Crystal, Symmetry, Method, Magnetic moment [Bohr magnetons per atom], experimental value
La2ZnO2Cl4, P-4m2, DFT (r2SCAN), 0.0, -
Au4 N4 Ti5, R-3m, DFT (r2SCAN), 0.0, -
As1 Gd2 Na1 S2, P-3m1, DFT (PBE), 0.0, -
Ag1 Au4 Cs1 Rb4, P4/mmm, DFT (r2SCAN), 0.0, -
LiRhZr2S6, R-3, DFT (r2SCAN), 0.0, -
Co2 Hf3 Rh1 Sn3, P-62m, DFT (r2SCAN), 0.0, -
U2 W1, P6/mmm, DFT (PBE), 0.0, -
Ga4 Mn1 Pd1, P4/nbm, DFT (r2SCAN), 0.0, -
Gd1 Ge1 Sc1, Pnma, DFT (r2SCAN), 3.0, Gd1 Ge1 Sc1 (I4/mmm): saturation moment per atom 2.467 μB (magnetization at 70 kOe)
I2 Pb6 Te5, P1, DFT (PBEsol), 0.0, -
Na1 O2 Rb3, Ibam, DFT (PBE), 0.0, -
bismuth tribromide, R-3c, r²SCAN+D4, 0.0, -